{"formula": "cubic TiCaO₃", "sg": "Pm3̄m", "xc": "PBEsol", "remark": "without LO-TO splitting", "highest optical phonon frequency at Γ [cm^-1]": 586}
{"formula": "W2Se3S", "case": "sheet, +2% biaxial strain in its plane", "xc": "PBE", "strain energy E_s [meV/atom]": 11.22, "average in-plane stress (tensile positive) [N/m]": 2.771}
{"formula": "ordered GaTe₀.₅Se₀.₅", "sg": "P3m1", "case": "+1.6% equibiaxial strain in (0001), other strain components zero", "xc": "PBE+D3(BJ)", "remark": "doubtful: the gap is so narrow that the bands may be crossed or inverted", "calculated minimum direct energy gap [eV]": 0.145, "expt.": "GaTe0.5Se0.5 (alloy, monoclinic, C2/m): band gap = 1.8 eV (nanostructure, photoluminescence)"}
{"formula": "CoPtCu", "sg": "P3m1", "case": "+3% biaxial strain in the (0001) plane", "xc": "PBE", "calculated energy band gap [eV]": 0.0}
{"formula": "Y2Mn2S7", "sg": "Fd-3m", "case": "spins ferromagnetic", "xc": "PBE+U", "V/N [Å^3/atom]": 21}
{"formula": "AlGaB₂N₄", "sg": "Cm", "case": "-3% equibiaxial strain in (100), other strain components zero", "xc": "r2SCAN", "avg. NN distance r_NN [angstrom]": 1.637, "smallest first-neighbour distance of gallium [angstrom]": 1.822, "maximum first-shell bond length around gallium [angstrom]": 1.884}
{"formula": "CdAuSb", "sg": "P4/nmm", "xc": "PBEsol", "N(E_F) [states/eV per atom]": 0.330}
{"formula": "GeSb₂SeTe₃", "case": "nanosheet", "xc": "HSE06@PBE", "remark": "doubtful: the step to a band edge, which was taken from another method's bands, may not hold here", "calculated energy band gap [eV]": 0.6}
{"formula": "ZrTi2PdSi4", "sg": "Pm", "xc": "revPBE", "mean density of states in a window of roughly ±0.2 eV centred on E_F [states/eV per atom]": 0.645}
{"formula": "TaWCo6", "sg": "P4/mmm", "case": "-1.2% biaxial strain in the (001) plane", "xc": "PBEsol", "cell parameter a [angstrom]": 3.525, "c [angstrom]": 7.214, "mass per unit volume [g/cm3]": 13.31, "avg. NN distance r_NN [angstrom]": 2.492, "smallest first-neighbour distance of tantalum [angstrom]": 2.493, "maximum first-shell bond length around tantalum [angstrom]": 2.552}
{"formula": "AlCo₄Gd", "sg": "P6/mmm", "xc": "PBE+U", "maximum site-projected spin moment [μB]": 7.030}
{"formula": "TaW3O8", "sg": "Pmmm", "xc": "LDA", "mean density of states in a window of roughly ±0.4 eV centred on E_F [states/eV per atom]": 0.391}
{"formula": "AlGa₄ScN₆", "sg": "P3m1", "xc": "PET-OMAD-S (machine-learned potential)", "modulus of rigidity (Hill average) [GPa]": 79.25, "Young's modulus E in the Hill approximation [GPa]": 206.3, "C11 [GPa]": 302.5, "C12 [GPa]": 118.8, "C13 [GPa]": 97.96, "C33 [GPa]": 325.1}
{"formula": "SnHfS₂Se₂", "sg": "P2/m", "case": "under biaxial strain of +1.5% in the (100) plane", "xc": "PBE+D3(BJ)", "cell parameter a [angstrom]": 5.841, "unit cell dimension b [angstrom]": 3.756, "c [angstrom]": 6.564, "mass per unit volume [g/cm3]": 5.991, "avg. NN distance r_NN [angstrom]": 2.613, "smallest first-neighbour distance of tin [angstrom]": 2.607}
{"formula": "SnIr₂Li", "sg": "Fm3̄m", "xc": "PET-MAD-S 1.6 (machine-learned potential)", "V/N [Å^3/atom]": 15}
{"formula": "Ta2NbPS10", "sg": "Pmm2", "xc": "PBEsol", "V/N [Å^3/atom]": 21}